{"compound": "Ti4Fe", "space_group": "I4/m", "system": "at 6 GPa", "method": "PBEsol", "unit-cell parameter a [Å]": 6.968, "length of lattice vector c [Å]": 2.935, "ρ_calc [g/cm3]": 5.764, "average distance from each atom to its closest neighbor [Å]": 2.507}
{"compound": "rhombohedral Sb₂S₂Se", "space_group": "R3̄m", "system": "at 3 GPa", "method": "rev-vdW-DF2", "remark": "doubtful: the gap is so narrow that the bands may be crossed or inverted", "computed minimum direct band gap [eV]": 0.039, "experiment": "Sb2S2Se (alloy, Pnma): band gap 1.42 eV (film, optical transmission)"}
{"compound": "monoclinic In₆CdZn₂Y₃", "space_group": "C2/m", "system": "-1% [010] uniaxial strain", "method": "PBEsol", "remark": "without LO-TO splitting", "highest-frequency Γ mode without LO–TO splitting [cm⁻¹]": 192}
{"compound": "YAu4Ag2", "space_group": "I4/mmm", "method": "HSE12s", "cell volume per atom [A^3/atom]": 19.6}